Computed values

Q: What does ωB97M-V//ωB97X-D3(BJ) give for the dissociation of Al(CF₃)Cl₂⁺ into AlCl₂ and CF₃⁺ in the gas phase (remark: not checked against measurements)?
A: The reaction energy for dissociation at 0 K is 1.74 eV.

Q: What does PBE0-D3(BJ)//ωB97X-D3(BJ) give for the gas-phase ion-pair formation e⁻ + HfCl3(dmp) → HfCl2(dmp)⁺ + Cl⁻ + e⁻ (dmp: 3-dimethylaminopropyl) (remark: not checked against measurements)?
A: The thermodynamic threshold (T = 0 K) is 6.93 eV.

Q: What does PBEsol + non-self-consistent spin-orbit coupling on rescaled r2SCAN geometries give for a free-standing 1.73 nm thick (100) film of Ir (Fm-3m) (9 atomic layers, 300 K, current along [001]) (remark: not checked against measurements)?
A: The ballistic-limit G/W (chemical potential shift Δμ = -0.2 eV) is 33.1 G₀/nm, the ballistic-limit G/W (chemical potential shift Δμ = -0.1 eV) is 33.4 G₀/nm, the ballistic-limit G/W (chemical potential shift Δμ = +0.1 eV) is 33.7 G₀/nm and the ballistic-limit G/W (chemical potential shift Δμ = +0.2 eV) is 34.8 G₀/nm.

Task: estimate the hybrid DFT (HSE06) result for CaIrSn2 (Cmcm) (r2SCAN structure, axes a < c < b).
Answer: (ρ₀λ)_a, constant mean free path 15.4 ×10⁻¹⁶ Ω m², product of bulk resistivity and electron mean free path for current along b, with constant mean free path 28.8 ×10⁻¹⁶ Ω m², resistivity–mean free path product for transport along c, constant-λ approximation 20.0 ×10⁻¹⁶ Ω m² and ρλ product (constant mean free path, from the direction-averaged conductivity) 20.0 ×10⁻¹⁶ Ω m²

Q: What does harmonic transition-state theory on rev-vdW-DF2 give for chlorine transfer from adsorbed MoCl₃ to the Si-terminated (101̄1) surface of hexagonal MoSi₂ to form adsorbed MoCl₂ (remark: this method missed its lab check on barriers; the surface itself rearranges; no saddle, as the path falls straight to the products)?
A: The log10(k_1/s⁻¹), forward step, T = 200 °C is 10.0, the log10(k_1/s⁻¹), forward step, T = 300 °C is 10.5 and the log10(k_1/s⁻¹), forward step, T = 400 °C is 10.9.

Q: What does r2SCAN ΔSCF give for the metal atom (of those within 4 Å) whose 1s level changes most at interstitial H (charge +1) in non-crystalline In–Ga–Zn oxide with [In]:[Ga]:[Zn] = 3:1:2 (remark: not checked against measurements; a learned potential made the glass; without the cell's charged background, about 0.2 eV higher per unit of positive charge; some sites aren't minima in HSE06; some sites include a lasting rearrangement of the glass)?
A: The mean In 3d core-level binding-energy shift over the 4 sites bonded to 5 O (relative to the In mean in the defect-free film) is 0.06 eV and the mean In 3d core-level binding-energy shift over the 6 sites bonded to 6 O (relative to the In mean in the defect-free film) is 0.11 eV.

Task: estimate the DFT (r2SCAN) result for Mo-substituted ZnO (P63mc, Zn-site dopant fraction 2.78%, dopant concentration 1.2×10²¹ cm⁻³) (periodic array of neutral dopants, at the undoped r2SCAN lattice, site symmetry 3m, no spin-orbit coupling) (remark: not checked against measurements).
Answer: mean energy of the lowest minority-spin Mo d level in the conduction band (above the valence band edge) 3.17 eV, bottom of the lowest minority-spin Mo d level in the conduction band (above the valence band edge) 3.13 eV, top of the lowest minority-spin Mo d level in the conduction band (above the valence band edge) 3.21 eV, filling of the lowest minority-spin Mo d level in the conduction band 0.0 % and share on Mo of the lowest minority-spin Mo d level in the conduction band 67 %

Task: estimate the rev-vdW-DF2 result for N₂H₄(ads) on Mo(110) (remark: this method missed its lab check).
Answer: surface binding energy of the adsorbate, E_b (negative if bound) -1.73 eV and formation energy w.r.t. NH₃(g) + H₂(g) 0.16 eV

Task: estimate the ωB97M-V//PBE0-D3(BJ) result for the gas-phase reaction GeI4 + H2S → GeI3(SH) + HI (remark: not checked against measurements; the barrier from the reactants' complex may be much higher).
Answer: enthalpy of activation at 298 K (one step, relative to separated reactants) 136.7 kJ/mol, one-step free-energy barrier at T = 298 K and p = 1 bar, measured from the isolated reactants 177 kJ/mol, one-step free-energy barrier at T = 500 K and p = 1 bar, measured from the isolated reactants 205 kJ/mol and one-step free-energy barrier at T = 700 K and p = 1 bar, measured from the isolated reactants 233 kJ/mol

Task: estimate the TASK result for a stack of SiO2 on Si0.75Ge0.25(110) strained to Si (interface 1) (remark: one small model of the interface; the same calculation in HSE06 missed its lab check).
Answer: energy by which the VBM of amorphous SiO₂ lies below the VBM of Si₀.₇₅Ge₀.₂₅ 3.56 eV and conduction band edge offset between Si₀.₇₅Ge₀.₂₅ and amorphous SiO₂ (positive when the Si₀.₇₅Ge₀.₂₅ edge is lower) 4.12 eV

Task: estimate the r2SCAN+rVV10//rev-vdW-DF2 result for atomic F adsorbed on Cu(111) (remark: the same calculation in rev-vdW-DF2 missed its lab check).
Answer: surface binding energy of the adsorbate, E_b (negative if bound) -4.13 eV and formation energy w.r.t. HF(g) + H₂(g) -0.46 eV

Q: What does r2SCAN+rVV10//rev-vdW-DF2 give for TiF₂ adsorbed on the TiSi₂ (131) facet terminated by silicon and titanium (C54 structure, a axis shortest, c axis longest) (remark: the same calculation in rev-vdW-DF2 missed its lab check)?
A: The formation energy relative to Ti(s), HF(g) and H₂(g) is -5.55 eV.

Task: estimate the r2SCAN+rVV10//rev-vdW-DF2 result for the reaction Al(CH3CH(CH2)CH3)(iPr-amd)* → Al(iPr-amd)* + CH3CH(CH2)CH3* on Al/Ni-terminated NiAl(110) (iPr-amd: N,N'-diisopropylacetamidinate) (remark: this method puts whole depositions too far uphill).
Answer: reaction energy E_rxn, non-interacting separate adsorbates 0.30 eV

Q: What does ωB97M-V//r2SCAN+rVV10 give for the reaction Ni(PF3)2* + 2 Cl* → Ni vacancy + NiCl2(PF3)2(g) at a top Ni atom (originally bonded to 5 Cl) on NiCl₂(101̄4) (1.44 nm² cell) (remark: not checked against measurements; another spin state is close in energy)?
A: The energy to desorb the etch product is 2.21 eV.

Task: estimate the DD-RSH-CAM result for Mg on Si's site in β-Si3N4 (P63/m) (remark: not converged with the cell's size).
Answer: (0/-) thermodynamic transition level above the valence band edge 1.26 eV and (0/-) thermodynamic transition level below the conduction band edge 5.62 eV

Experiment gives Nb2O5 (C2/c) a volume of 11.91 Å³/atom (diffraction).
Q: What does rev-vdW-DF2 give for B-niobia (remark: has imaginary modes)?
A: The atomic volume is 12 Å^3/atom.

Q: What does DFT (LDA) give for perovskite BaTiO3 ((001) film at -1% biaxial strain, space group P4mm, pseudocubic axes a ≤ b, single domain at 0 K and fixed strain) (remark: the same calculation in r2SCAN+rVV10 missed its lab check; functionals give different space groups; the cell is polar, so this may be a frozen ferroelectric's response)?
A: The average static dielectric constant is 590, the static dielectric constant ε_s normal to the film plane is 35.0, the total (electronic + ionic) dielectric constant along a is 810, the static relative permittivity along the b axis is 910 and the static permittivity ε_c is 35.0.

Q: What does ωB97M-V//ωB97X-D3(BJ) give for gaseous (CH3)2CHNNN (remark: not checked against measurements)?
A: The EA_ad is 0.08 eV.

Task: estimate the LAK on r2SCAN geometries result for an O atom (bonded to 1 In and 2 Zn; 3.65 Å from the defect) at an O vacancy holding one H (charge -1; as H on metal; the missing O was bonded to 3 In and 1 Zn; nearest metals Zn at 1.8 Å, In at 1.8 Å, In at 2.2 Å, Zn at 2.9 Å and In at 3.2 Å) in amorphous ternary oxide containing indium and zinc in a mole ratio of 2 to 1 (remark: such values missed their lab check; a learned potential made the glass; it may ionize in a larger cell; metals trap two of the electrons, and in HSE06 such forms are almost never as stable as charge +1).
Answer: C_Q(¹⁷O) 3.56 MHz

Task: estimate the ωB97M-V//ωB97X-D3(BJ) result for the gas-phase reaction Ru(C2H5)Cp(CO) + C6H5OH → RuH(OC6H5)(C2H5)Cp(CO) (second reactant: a molecular model of a phenolic hydroxyl; surface modeled: an oxidised carbon mask, or a resist) (remark: not checked against measurements).
Answer: enthalpy of the singlet transition state relative to the separated reactants at 298 K 86.1 kJ/mol

Q: What does PBE0-D3(BJ)//ωB97X-D3(BJ) give for the loss of Cl⁻ from SeCl(SH) on gas-phase electron attachment to leave neutral Se(SH) (remark: not checked against measurements)?
A: The thermodynamic threshold (T = 0 K) is -1.10 eV.

Q: What does LAK on r2SCAN geometries give for the 12 Zn atoms in non-crystalline In–Ga–Zn oxide with [In]:[Ga]:[Zn] = 1:4:1 (defect-free, quenched sample 1) (remark: such values missed their lab check; a learned potential made the glass)?
A: The absolute zinc-67 quadrupolar coupling C_Q averaged over all zinc atoms is 23.4 MHz, the magnitude of the ⁶⁷Zn quadrupole coupling constant C_Q averaged over the 9 atoms with 4 O nearest neighbors is 26.1 MHz and the magnitude of the ⁶⁷Zn quadrupole coupling constant C_Q averaged over the 3 atoms with 5 O nearest neighbors is 15.3 MHz.

Task: estimate the HSE06+D3(BJ)//r2SCAN+rVV10 result for monolayer WSe₂ with an adsorbed Mn_4 cluster (unreacted with the surface) (remark: the same calculation in r2SCAN+rVV10 missed its lab check).
Answer: energy of the heaped or upright form less the flat-lying form -0.13 eV

Q: What does DFT (r2SCAN) give for Al,Sc-codoped polar orthorhombic (Pca2_1) HfO₂ with Al on 3.12% and Sc on 3.12% of the cation sites and compensating vacancies on 1.56% of the O sites (stress-free, one quasi-random Hf30AlScO63 cell, uniform polarization reversal with oxygen crossing the cation planes, through Pbcm) (remark: not checked against measurements)?
A: The polarization reversal barrier is 191.4 meV per formula unit, the relative energy of the reversed state (initial state = 0, dopants not redistributed) is 21.1 meV per formula unit and the P_s along c (ΔP/2) is 74.0 μC/cm2.